DFT results

We ran r2SCAN on chromium disilicide in P4/mmm, no. 123 (remark: not the ground state; without LO-TO splitting) and found that its highest Γ-point phonon frequency is 497 cm⁻¹. When CrSi2 (P6222) is measured, the highest zone-centre phonon is 456 cm⁻¹ (the highest Raman-active mode, at 295 K, by Raman spectroscopy, on a single crystal).
We ran r2SCAN on KCu2VO4 in I-42m, no. 121 (remark: without LO-TO splitting) and found that its highest Γ-point phonon frequency is 730 cm⁻¹.
When Na2ZnSnSTe3 in Cm, no. 8 is calculated with PBEsol (remark: without LO-TO splitting), the highest Γ-point phonon frequency is 298 cm⁻¹.
When TaNiSi in F-43m, no. 216 (ε_biax = +2% in the (001) plane) is calculated with HISS (remark: without LO-TO splitting), the highest Γ-point phonon frequency is 336 cm⁻¹.
We ran r2SCAN on tungsten monohydride in P6_3/mmc, no. 194 (-4.5% (0001) biaxial strain, out-of-plane dimension fixed) (remark: without LO-TO splitting) and found that its highest Γ-point phonon frequency is 1216 cm⁻¹.
When LaPd2In in R-3m, no. 166 is calculated with HSE06 (remark: without LO-TO splitting), the highest Γ-point phonon frequency is 167 cm⁻¹.
We ran PET-MAD-S 1.6 (machine-learned potential) on AgCu2PTe4 in I-42m, no. 121 (remark: without LO-TO splitting) and found that its highest Γ-point phonon frequency is 299 cm⁻¹.
When NbPtS3Se in P3m1 is calculated with r2SCAN+D3(BJ) (remark: without LO-TO splitting), the highest Γ-point phonon frequency is 382 cm⁻¹.
We ran PBEsol on Tl2CdZnF6 in Fm-3m (on the lattice of Cs2CdZnF6) (remark: without LO-TO splitting) and found that its highest Γ-point phonon frequency is 445 cm⁻¹.
We ran PET-OMat-S (machine-learned potential) on L12 Mn3Ge (ε_biax = +2% in the (001) plane) (remark: without LO-TO splitting) and found that its highest Γ-point phonon frequency is 302 cm⁻¹.
When Mn2FeAl3 in P4/mmm, no. 123 is calculated with PBEsol (remark: without LO-TO splitting), the highest Γ-point phonon frequency is 366 cm⁻¹.
We ran PBEsol on Mg2ZnO3 in C2/c, no. 15 (remark: without LO-TO splitting) and found that its highest Γ-point phonon frequency is 542 cm⁻¹.
We ran r2SCAN on TiWSi in P4/nmm, no. 129 (fixed TiVSi cell) (remark: without LO-TO splitting) and found that its highest Γ-point phonon frequency is 431 cm⁻¹.
When Sr2AlO4 in I4/mmm, no. 139 is calculated with HSE12s (remark: without LO-TO splitting), the highest Γ-point phonon frequency is 616 cm⁻¹.
We ran PBEsol on TaSiC2 in R3m (remark: without LO-TO splitting) and found that its highest Γ-point phonon frequency is 721 cm⁻¹.
We ran HSE06+D3 on phosphorus(III) chloride in P6_3, no. 173 (pressure: 1.5 GPa) (remark: without LO-TO splitting) and found that its highest Γ-point phonon frequency is 518 cm⁻¹.
We ran PBEsol on ZnB2SiO6 in R-3, no. 148 (remark: without LO-TO splitting) and found that its highest Γ-point phonon frequency is 1247 cm⁻¹.
We ran HSE06 on Sr3Sc4O9 in R-3, no. 148 (remark: without LO-TO splitting) and found that its highest Γ-point phonon frequency is 759 cm⁻¹.
When hexagonal lanthanum(III) oxide in P-3m1, no. 164 (uniaxially strained by -1.5% along [11-20]) is calculated with r2SCAN (remark: without LO-TO splitting), the highest Γ-point phonon frequency is 443 cm⁻¹. In the lab, unstrained La2O3 (P-3m1) shows a highest zone-centre phonon of 408 cm⁻¹ (single crystal, Raman spectroscopy).
We ran HSE06 on Sr2RuGa in R3m, no. 160 (ε_biax = -0.75% in the (0001) plane) (remark: without LO-TO splitting) and found that its highest Γ-point phonon frequency is 255 cm⁻¹.
We ran vdW-DF-cx on nickel diselenide in P-3m1, no. 164 (ε_biax = +2.4% in the (0001) plane) (remark: without LO-TO splitting) and found that its highest Γ-point phonon frequency is 240 cm⁻¹.
We ran PET-OMAD-S+D3(BJ) (machine-learned potential) on copper aluminium ditelluride in Pm, no. 6 (pressure: 1.5 GPa) (remark: doubtful; without LO-TO splitting) and found that its highest Γ-point phonon frequency is 366 cm⁻¹.
When Ag2HgSnS3Se in Cm, no. 8 (uniaxially strained by +1% along [010]) is calculated with PBEsol (remark: without LO-TO splitting), the highest Γ-point phonon frequency is 320 cm⁻¹.
We ran HSE06 on LaFeNiSi2 in I-4m2, no. 119 (remark: without LO-TO splitting) and found that its highest Γ-point phonon frequency is 366 cm⁻¹.